First-principles data

Formula & Space group & Case & experimental value & Functional & Remark & Result \\
\hline
BiSb3SeTe5 & #8 & neutral antimony vacancy (site 3 of 3), calculated in a cell of 30 atoms & - & PBE+D3(BJ) & - & mean outward shift of the defect site's first shell of neighbours -0.071 Å; largest shift of a host atom 0.141 Å \\
Si8C7Ge & Pm & Ga substituting for Si (site 1 of 8), 1 in 16 & - & LDA & - & density of states within about 0.4 eV of the Fermi level 0.015 states/eV per atom \\
CaS & #166 & neutral native calcium interstitial, +1.2% biaxial strain in the (111) plane, 32-atom supercell & undoped CaS (Fm-3m): band gap 4.43 eV (roughly, an indirect gap between Γ and X, at an unstated temperature) & PBE & - & calculated widest gap near the Fermi level 2.485 eV; calculated gap between filled and empty levels 0.000 eV \\
PdSn4 & Ccce & - & formation enthalpy -135 kJ/mol & PBEsol & - & formation energy -0.31 eV/atom \\
Ni3CuAl4 & #166 & gallium substitutional on aluminum (14-fold site), 25% Ga substitution & - & MS2 & - & density of states within about 0.4 eV of the Fermi level 0.329 states/eV per atom \\
(0 1 0) Li2VMoO4 surface & #12 & film thickness 5.5 Å & - & LDA & - & density of states within about 0.2 eV of the Fermi level 0.288 states/eV per atom \\
(1 0 0) Pb6S3Se2Te surface & #12 & film thickness 19.2 Å & - & HSE06@PBE & - & ionization energy 4.58 eV \\
(0 1 0) In4AlGaAs6 surface & #8 & film thickness 6.3 Å & - & r2SCAN & - & mean distance to the nearest neighbour 2.540 Å; distance between the film's outermost nuclei 4.525 Å; shortest distance between two atoms 2.501 Å \\
ferroelectric NaNO2 & - & - & a = 3.665, b = 5.358, c = 5.67 Å (diffraction, on the paper's own axes) & r2SCAN & - & lattice constant b 5.383 Å; lattice constant c 5.498 Å \\
CdCl2 & R-3m & sheet, 3 layers & - & rev-vdW-DF2 & doubtful & hole mass (harmonic mean over directions) 4.486 m_e \\
wurtzite GaAs & - & carbon substitutional on arsenic, 12.5% C substitution & - & rev-vdW-DF2 & - & calculated gap between filled and empty levels 0.000 eV \\
TaMoSe4 & #59 & atomically thin sheet, 2-layer-thick film & - & LDA & - & density of states within about 0.2 eV of the Fermi level 0.589 states/eV per atom \\
6H-CdI2 & P-3m1 & sheet, 4 layers & - & HSE06 & - & ionization energy 6.92 eV \\
Pt3S2Se4 & #164 & - & - & r2SCAN & - & density of states within about 0.4 eV of the Fermi level 0.178 states/eV per atom \\
ScCl3 & #148 & neutral scandium vacancy, biaxially strained by +1.5% in the (0001) plane, supercell of 32 atoms, chlorine-rich & - & optB86b-vdW & doubtful: it includes the strain energy of another functional's geometry & formation energy 2.16 eV \\
HfVTi2Si8 & #8 & - & - & PBE & doubtful: it includes the strain energy of another functional's geometry & energy of mixing from HfTiSi4 and VTiSi4 in the C2/m structure 8.911 meV/atom \\
InBiSb4Se6Te3 & - & sheet & - & PBE+D3(BJ) & doubtful: it includes the strain energy of another functional's geometry & energy of mixing from Bi2Sb4Se6Te3 and In2Sb4Se6Te3 as such sheets 2.752 meV/atom \\
In3Ga2Sb2As3 & #8 & neutral hydrogen in an interstitial position, 30-atom supercell, elemental reference states & - & r²SCAN+rVV10 & doubtful: it includes the strain energy of another functional's geometry & formation energy 0.76 eV \\
(1 0 0) Ag4TiS4 surface & #121 & film thickness 11.8 Å & - & HSE03 & - & electron affinity 4.55 eV \\
Fe2Co3Ni3 & #47 & platinum substitutional on cobalt (next to 2 Co, 4 Fe and 6 Ni), 16.7% Pt substitution & - & PBEsol & - & lattice constant a 3.531 Å; lattice constant b 3.545 Å; lattice constant c 6.994 Å; mean distance from the doped site to its 12 nearest neighbours 2.532 Å; change in volume per atom 3.278 % \\
TaWMoRu & F-43m & - & - & PBEsol & - & density of states within about 0.4 eV of the Fermi level 0.753 states/eV per atom \\
Ge3N4 & #220 & neutral hydrogen in an interstitial position, 28-atom simulation cell, Ge-rich chemical potentials & - & PBEsol & doubtful: it includes the strain energy of another functional's geometry & formation energy 1.11 eV \\
fcc Tc & - & - & - & PBE & - & density of states within about 0.2 eV of the Fermi level 1.122 states/eV per atom; mean Fermi velocity 6.710 10⁵ m/s \\
galena (PbS) & - & (1 1 0)-oriented surface, film thickness 10.6 Å & PbS (Fm-3m): electron affinity 4.6 eV (300 K) & PBE & - & electron affinity 4.25 eV \\